BaLaCoO4 [I4mm] was studied in MACE-MPA-0 (machine-learned potential) (remark: without LO-TO splitting), where its highest-frequency Γ mode without LO–TO splitting equals 419 cm^-1. Within MACE-MPA-0 (machine-learned potential), Rb2TaCl6 [Fm-3m] (remark: without LO-TO splitting) is found to have a highest-frequency Γ mode without LO–TO splitting of 306 cm^-1. Al3NPAs [P3m1] (+2% axial strain along [1-100] at fixed cross-section) was studied in PET-OMAD-S (machine-learned potential) (remark: without LO-TO splitting), where its highest-frequency Γ mode without LO–TO splitting equals 670 cm^-1. Hg7Se3Te4 [R3m] was studied in PET-MAD-S 1.6 (machine-learned potential) (remark: without LO-TO splitting), where its highest-frequency Γ mode without LO–TO splitting equals 169 cm^-1. HfZr4Se10 [P-3m1] was studied in rVV10 (remark: without LO-TO splitting), where its highest-frequency Γ mode without LO–TO splitting equals 248 cm^-1. CdSb-type zinc monoarsenide was studied in r2SCAN meta-GGA (remark: without LO-TO splitting), where its highest-frequency Γ mode without LO–TO splitting equals 260 cm^-1. Ni2Te [Cmcm] (+1.5% biaxial strain in the (010) plane, other dimensions held) was studied in r²SCAN+rVV10 (remark: without LO-TO splitting), where its highest-frequency Γ mode without LO–TO splitting equals 273 cm^-1. Within HSE06 hybrid DFT, Ge2Si3C3 [P3m1] ([11-20], [1-100] shear strain component = +1.5%) (remark: without LO-TO splitting) is found to have a highest-frequency Γ mode without LO–TO splitting of 829 cm^-1. CsRbH2S2 [Pm] ((100) biaxial strain, ε_∥ = +1.5%, ε_⊥ = 0) was studied in PET-OMat-S (machine-learned potential) (remark: without LO-TO splitting), where its highest-frequency Γ mode without LO–TO splitting equals 2602 cm^-1. Ti4ZnInO2 [P-6m2] (-1.2% biaxial strain in the (10-10) plane) was studied in DFT (PBEsol) (remark: without LO-TO splitting), where its highest-frequency Γ mode without LO–TO splitting equals 516 cm^-1. YIr [P63/mmc] was studied in MACE-MPA-0 (machine-learned potential) (remark: without LO-TO splitting), where its highest-frequency Γ mode without LO–TO splitting equals 157 cm^-1. Within PET-MAD-S 1.6+D3(BJ) (machine-learned potential), InGa4BAs6 [P3m1] (remark: without LO-TO splitting) is found to have a highest-frequency Γ mode without LO–TO splitting of 628 cm^-1. Within PET-OMat-S (machine-learned potential), HfCuSi2 [P4/nmm] (under biaxial strain of -2.4% in the (001) plane) (remark: without LO-TO splitting) is found to have a highest-frequency Γ mode without LO–TO splitting of 361 cm^-1. Within optPBE-vdW, C3S2 [Cmce] (at 0.5 GPa) (remark: without LO-TO splitting) is found to have a highest-frequency Γ mode without LO–TO splitting of 2138 cm^-1. Within DFT (PBEsol), LaLuV2O8 [I-4m2] (+0.5% biaxial strain in the (001) plane) (remark: without LO-TO splitting) is found to have a highest-frequency Γ mode without LO–TO splitting of 893 cm^-1. MgHgS2 [R-3m] was studied in r2SCAN meta-GGA (remark: without LO-TO splitting), where its highest-frequency Γ mode without LO–TO splitting equals 389 cm^-1. Ti6Al2C [P-62m] was studied in MACE-MPA-0 (machine-learned potential) (remark: without LO-TO splitting), where its highest-frequency Γ mode without LO–TO splitting equals 275 cm^-1. Cd5Se2Te3 [R3m] was studied in MACE-MPA-0+D3(BJ) (machine-learned potential) (remark: without LO-TO splitting), where its highest-frequency Γ mode without LO–TO splitting equals 184 cm^-1. 2H-molybdenum ditelluride [P63/mmc] (under biaxial strain of -1% in the (0001) plane) was studied in r²SCAN+rVV10 (remark: without LO-TO splitting), where its highest-frequency Γ mode without LO–TO splitting equals 294 cm^-1. Experimentally, unstrained MoTe2 (P63/mmc) has a highest zone-centre phonon of 290 cm⁻¹ (micro-Raman). ZrPt2Zn [P4/mmm] was studied in HSE12s (remark: without LO-TO splitting), where its highest-frequency Γ mode without LO–TO splitting equals 216 cm^-1. Within DFT (PBEsol), Sn2GeSe3 [P3m1] (under biaxial strain of -0.8% in the (11-20) plane) (remark: without LO-TO splitting) is found to have a highest-frequency Γ mode without LO–TO splitting of 172 cm^-1. Within r2SCAN meta-GGA, L12 Mn3Ge [Pm-3m] (-2.4% uniaxial strain along [001]) (remark: without LO-TO splitting) is found to have a highest-frequency Γ mode without LO–TO splitting of 277 cm^-1. Within vdW-DF-cx, CsBrF2 [R-3m] (remark: without LO-TO splitting) is found to have a highest-frequency Γ mode without LO–TO splitting of 433 cm^-1. AgCuMgSnTe4 [I-4] was studied in MACE-MPA-0 (machine-learned potential) (remark: without LO-TO splitting), where its highest-frequency Γ mode without LO–TO splitting equals 225 cm^-1. Within DFT (PBEsol), CsRbAl2S4 [C2] (-3% [010] uniaxial strain) (remark: without LO-TO splitting) is found to have a highest-frequency Γ mode without LO–TO splitting of 519 cm^-1. LaInSi2 [P-3m1] (under biaxial strain of -1.5% in the (11-20) plane) was studied in r2SCAN meta-GGA (remark: without LO-TO splitting), where its highest-frequency Γ mode without LO–TO splitting equals 317 cm^-1. La4Pt4SbP3 [Imm2] (lattice fixed to that of La4Pt4SbAs3) was studied in MACE-MPA-0 (machine-learned potential) (remark: without LO-TO splitting), where its highest-frequency Γ mode without LO–TO splitting equals 283 cm^-1. Sn6S5Te [C2/m] was studied in SevenNet-0 (machine-learned potential) (remark: without LO-TO splitting), where its highest-frequency Γ mode without LO–TO splitting equals 216 cm^-1. HfZr3N [Pm-3m] was studied in DFT (PBEsol) (remark: without LO-TO splitting), where its highest-frequency Γ mode without LO–TO splitting equals 502 cm^-1. Within DFT (PBEsol), NaAgTe [F-43m] (remark: without LO-TO splitting) is found to have a highest-frequency Γ mode without LO–TO splitting of 187 cm^-1. L12-ordered Fe3Pt (under biaxial strain of +1.5% in the (111) plane) was studied in MEAM (force field) (remark: without LO-TO splitting), where its highest-frequency Γ mode without LO–TO splitting equals 225 cm^-1. CdHgZn3S5 [Imm2] was studied in r2SCAN meta-GGA (remark: without LO-TO splitting), where its highest-frequency Γ mode without LO–TO splitting equals 319 cm^-1.